Simulation summary

Crystal	Space group	Case	Method	Remark	Result	lab value
ScSe2	-	sheet	HSE06	-	unit-cell parameter a 3.873 angstrom; b 7.108 angstrom; thickness between the outermost atoms 3.252 angstrom	-
kesterite copper zinc germanium sulfide	I4̄	Pd dopant on a Zn site, 1/5 substitution	r2SCAN	-	unit-cell parameter a 5.287 angstrom; cell parameter along the c axis 10.63 angstrom; average distance from the impurity site to the 4 nearest atoms 2.383 angstrom; lattice volume change on a per-atom basis 0.255 %	-
Cr₃W₂	C2/m	-	r2SCAN	-	unit-cell parameter a 12.31 angstrom; b 4.200 angstrom; cell parameter along the c axis 5.206 angstrom; ρ_calc 13.05 g cm⁻³; mean nearest-neighbour distance 2.560 angstrom; conventional unit cell angle β 98.17 deg	-
CaMn₂SnO₆	R3	-	r2SCAN	-	unit-cell parameter a 5.270 angstrom; cell parameter along the c axis 14.32 angstrom	-
L21 MgNi₂Sb	-	Ag dopant on a Ni site, 1/16 substitution	r2SCAN	-	unit-cell parameter a 6.159 angstrom; average distance from the impurity site to the 8 nearest atoms 2.754 angstrom; lattice volume change on a per-atom basis 2.344 %	-
SrPtNiGa₂	P4/nmm	-	r2SCAN	-	unit-cell parameter a 4.337 angstrom; cell parameter along the c axis 9.970 angstrom	-
Fe₈Al	I4/mmm	-	r2SCAN	-	unit-cell parameter a 8.533 angstrom; cell parameter along the c axis 2.952 angstrom	-
SnGe₉Si₂	P4̄m2	-	r2SCAN	-	unit-cell parameter a 4.035 angstrom; cell parameter along the c axis 17.12 angstrom	-
bismuthinite (Bi2S3)	Pnma	-	HSE06+D3	-	unit-cell parameter a 11.42 angstrom; b 3.965 angstrom; cell parameter along the c axis 11.08 angstrom; ρ_calc 6.803 g cm⁻³; mean nearest-neighbour distance 2.628 angstrom; average nearest-neighbor distance around S (CN = 3) 2.770 angstrom	a = 11.269, b = 3.972, c = 11.129 Å (diffraction, on the paper's own axes), density = 6.78 g/cm³ (bismuthinite)
Sr₅Ga₂	C2/c	-	r2SCAN	-	unit-cell parameter a 18.43 angstrom; b 7.529 angstrom; cell parameter along the c axis 8.312 angstrom; ρ_calc 3.372 g cm⁻³; mean nearest-neighbour distance 3.269 angstrom; conventional unit cell angle β 99.52 deg	-
Ag₂GaAl₄	R3̄m	-	r2SCAN	-	unit-cell parameter a 2.935 angstrom; cell parameter along the c axis 46.24 angstrom	-
Nb₄SnSe₈	F4̄3m	As dopant on a Sn site, 1/4 substitution	r2SCAN	-	unit-cell parameter a 10.64 angstrom; average distance from the impurity site to the 4 nearest atoms 2.576 angstrom; lattice volume change on a per-atom basis -0.033 %	-
MgHfPt₂Bi₂	Fdd2	Nb dopant on a Hf site, 1/4 substitution	r2SCAN	-	unit-cell parameter a 9.142 angstrom; b 9.138 angstrom; cell parameter along the c axis 13.02 angstrom; average distance from the impurity site to the 4 nearest atoms 2.696 angstrom; lattice volume change on a per-atom basis -0.242 %	-
pyrochlore calcium pyrotantalate	-	Zn dopant on a Ca site, 1/8 substitution	PBEsol	-	unit-cell parameter a 10.39 angstrom; average distance from the impurity site to the 2 nearest atoms 1.879 angstrom; lattice volume change on a per-atom basis -0.667 %	-
CrPt₄Cu₃	C2/m	Au dopant on a Cu site (next to 4 Cr and 8 Pt), 1/12 substitution	PBEsol	-	unit-cell parameter a 5.470 angstrom; b 5.470 angstrom; cell parameter along the c axis 7.748 angstrom; average distance from the impurity site to the 12 nearest atoms 2.723 angstrom; lattice volume change on a per-atom basis 1.382 %	-
CaMnSb₂	P4/nmm	-	PBEsol	not the ground state	unit-cell parameter a 4.291 angstrom; cell parameter along the c axis 10.23 angstrom; ρ_calc 5.972 g cm⁻³; mean nearest-neighbour distance 2.884 angstrom; smallest interatomic separation 2.633 angstrom	CaMnSb2 (SrZnSb2 type, Pnma): density = 5.43 g/cm³ (single crystal, X-ray density, X-ray diffraction)